Computed values

With PBE+D3(BJ), we obtain for neutral Se on the In site (Se<sub>In</sub>) (site 3 of 4) in ordered InSe<sub>0.75</sub>S<sub>0.25</sub> in #156 (32-atom supercell) an average nearest-neighbor outward relaxation at the defect site of 0.005 Å and a largest displacement magnitude among host-lattice atoms of 0.554 Å.
Calculations on a neutral Si vacancy (V<sub>Si</sub>) in LiSi<sub>2</sub>N<sub>3</sub> in #36 (36-atom supercell) with PBEsol yield a calculated maximum gap around the Fermi energy of 4.033 eV and a calculated energy gap between occupied and unoccupied states of 0.039 eV. In experiments on undoped LiSi2N3 (Cmc21), the band gap is 6.4 eV (powder).
With PW91, we obtain for the (10-10) surface of TiMoC2 in R-3m (5.3 Å film) (remark: doubtful: it includes the strain energy of another functional's geometry) an E<sub>surf</sub> of 3.04 J m-2.
With revPBE, we obtain for bcc elemental iron (111) in #229 (film thickness 14.6 Å) a density of states within about 0.2 eV of the Fermi energy of 1.062 states/eV per atom, a spin polarization near E<sub>F</sub> of 27.34 % and a highest spin magnetic moment among all atomic sites of 2.745 Bohr magnetons.
With PBE0+D3(BJ)-ATM, we obtain for VHfZrNbO8 in I-4 a total magnetic moment per atom of 0.17 μB per atom.
With PBEsol, we obtain for the (100) face of stishovite (silicon(IV) oxide) (film thickness 14.7 Å) a valence band maximum below the vacuum level of 8.52 eV. Experimentally, SiO2 (amorphous) has an ionisation energy of 9.4 eV.
Calculations on baddeleyite-type hafnium(IV) oxide with PBEsol0 yield a calculated maximum gap around the Fermi energy of 6.279 eV and a calculated energy gap between occupied and unoccupied states of 6.279 eV. In experiments on it, the band gap is 5.7 eV (monoclinic).
With PBE, we obtain for Bi substituting for Ge in Cu2GeSe3 in Cm (1 in 5) a ΔE<sub>sub</sub> of 0.41 eV.
Calculations on an isolated sheet of BiSbTe<sub>3</sub> in #160 (1L) with PBE0@PBE (remark: doubtful) yield a valence band maximum below the vacuum level of 5.56 eV.
With PBEsol, we obtain for a neutral S vacancy (V<sub>S</sub>) (next to 2 Nb and 1 W) in a sheet of NbWS<sub>4</sub> (36-atom supercell) a density of states within about 0.4 eV of the Fermi energy of 0.458 states/eV per atom.
Calculations on beta-strontium disilicide in #141 with PBEsol yield a heat of formation of -0.43 eV/atom. As measured, SrSi2 (I41/amd) has a formation enthalpy of -120.9 kJ/mol (298 K, Knudsen effusion mass spectrometry and weight loss).
With MACE-MPA-0 (machine-learned potential), we obtain for D03 Mg<sub>3</sub>Pr (remark: not the ground state) a heat of formation of -0.12 eV/atom. As measured, it has a formation enthalpy of -46.7 kJ/mol.
Calculations on a (010)-oriented film of NbMn (~11 Å thick ({110} of the parent cubic lattice)) with PBE yield a work function of 4.40 eV.
With r2SCAN, we obtain for a neutral Al vacancy (V<sub>Al</sub>) in TiNbAlC in #164 (32-atom supercell) an average nearest-neighbor outward relaxation at the defect site of -0.003 Å and a largest displacement magnitude among host-lattice atoms of 0.086 Å.
With PBEsol, we obtain for ordered Mg<sub>0.5</sub>Cd<sub>0.5</sub>Te (11-20) in #156 (film thickness 6.9 Å) an average nearest-neighbour interatomic distance of 2.746 Å, a z<sub>max</sub> − z<sub>min</sub> of the slab's atomic positions of 4.959 Å and a separation of the closest pair of atoms of 2.720 Å.
With PBE, we obtain for In<sub>2</sub>B (001) in #58 (film thickness 3.8 Å) a work function of 3.90 eV.
Calculations on LaRu<sub>2</sub>P<sub>2</sub> (101) in #139 (film thickness 11.3 Å) with PBEsol yield an average nearest-neighbour interatomic distance of 2.456 Å, a z<sub>max</sub> − z<sub>min</sub> of the slab's atomic positions of 10.21 Å and a separation of the closest pair of atoms of 2.238 Å.
With PBEsol, we obtain for ScGaO<sub>3</sub> (100) in #12 (film thickness 18.8 Å) a valence band maximum below the vacuum level of 6.48 eV.
With PET-MAD-S 1.6 (machine-learned potential), we obtain for Ga incorporated on the Cd sublattice (Ga<sub>Cd</sub>) (site 2 of 2) in CdZn<sub>2</sub>O<sub>3</sub> in #156 (1 of 6 replaced) a ΔE<sub>sub</sub> of -2.73 eV.
Calculations on a neutral Te vacancy (V<sub>Te</sub>) in ordered MoSe<sub>1.5</sub>Te<sub>0.5</sub> in #164 (pure-element reservoirs, 36-atom supercell) with PET-OMat-S+D3(BJ) (machine-learned potential) yield an E<sub>f</sub> of 2.53 eV.
Calculations on VSn<sub>3</sub>O<sub>8</sub> in #71 with SevenNet-0 (machine-learned potential) yield a modulus of rigidity (Hill average) of 71.61 GPa, an E<sub>Hill</sub> of 188.6 GPa, a Poisson's ratio (Voigt–Reuss–Hill average) of 0.317, a speed of sound (longitudinal, polycrystalline) of 6.583 km/s, a transverse acoustic velocity v<sub>T</sub> in polycrystalline form of 3.407 km/s and a Debye temperature (elastic) of 495.9 K.
Calculations on a sheet of WMoO6 in Pmn21 (2 layers) with r2SCAN+rVV10 yield an average nearest-neighbour interatomic distance of 1.776 Å, a z<sub>max</sub> − z<sub>min</sub> of the atomic positions of 13.26 Å and a mean interlayer distance of 6.977 Å.
With PBE, we obtain for the (010) face of Ag<sub>3</sub>O<sub>4</sub> (trisilver tetroxide) in #14 (film thickness 4.6 Å) a work function of 6.25 eV.
With RPBE+D3, we obtain for Rb<sub>3</sub>BrI<sub>2</sub> (110) in #123 (film thickness 12.1 Å) a valence band maximum below the vacuum level of 4.98 eV.
Calculations on cuprite-type disilver oxide (111) (film thickness 5.4 Å) with SevenNet-0 (machine-learned potential) yield an E<sub>surf</sub> of 0.46 J m-2.
With PET-OMat-S (machine-learned potential), we obtain for FeCo2O4 in Fd-3m a modulus of rigidity (Hill average) of 72.23 GPa, an E<sub>Hill</sub> of 193.6 GPa, an elastic constant C<sub>11</sub> of 261.6 GPa, an elastic constant C<sub>12</sub> of 172.5 GPa, an elastic constant C<sub>44</sub> of 99.88 GPa and a highest zone-center phonon frequency of the computed cell of 1051 cm^-1.
Calculations on a sheet of Ga2TeSe in P3m1 (3 layers) with PBE+D3(BJ) yield an average nearest-neighbour interatomic distance of 2.513 Å, a z<sub>max</sub> − z<sub>min</sub> of the atomic positions of 21.04 Å and a mean interlayer distance of 8.073 Å.
Calculations on CoNiSi<sub>4</sub> (101) in #123 (film thickness 6.2 Å) with PBE yield an E<sub>surf</sub> of 1.25 J m-2.
With PBE, we obtain for neutral Cu on the Al site (Cu<sub>Al</sub>) in AlCu in #12 (36-atom supercell) an average nearest-neighbor outward relaxation at the defect site of -0.030 Å and a largest displacement magnitude among host-lattice atoms of 0.051 Å.
With LDA, we obtain for Ni<sub>3</sub>In<sub>2</sub>Sb<sub>2</sub> in #8 a density of states within about 0.2 eV of the Fermi energy of 0.471 states/eV per atom.
With r2SCAN, we obtain for the (001) surface of Ti2Cu in I4/mmm (21.2 Å film) a work function of 3.97 eV.
With PBEsol, we obtain for Ag<sub>2</sub>PdH<sub>4</sub> in #139 a calculated electronic band gap of 0.00 eV.